First-principles data

With rVV10, we obtain for MnC18N5H16O4 (space group P-1) (remark: doubtful) a directionally averaged hole effective mass (harmonic mean) of 1.339 m_e. With rev-vdW-DF2, we obtain for InAl6BN8 (space group P3m1) (remark: doubtful: it includes the strain energy of another functional's geometry) a heat of formation of -1.17 eV/atom. With r2SCAN, we obtain for Y2TiCoSi2 (space group P-4m2) a spin polarization around the Fermi energy of -10.05 % and a largest local spin magnetic moment μ_spin of 1.343 μ_B. Calculations on TeO3 (space group R-3c) with r2SCAN yield a V/N of 11.5 Å³/atom. In experiments on it, the volume is 11.35 Å³/atom (diffraction). With r2SCAN+rVV10, we obtain for V4ZrS10 (space group P-3m1) (-3% biaxial strain in the (0001) plane) a V/N of 17.8 Å³/atom. With r2SCAN+rVV10, we obtain for BaYMn4P4 (space group P4/mmm) (at 3 GPa) a net spin moment of 0.79 Bohr magnetons per atom. With HSE12, we obtain for Cd2Ga2Sn3 (space group P1) a computed band gap of 0.00 eV. Calculations on PbGe3Si14C2 (space group Pm) (+1% biaxial strain in the (100) plane) with N12 yield an E_strain of 2.424 meV per atom and an average in-plane stress (tensile positive) of 2.151 GPa.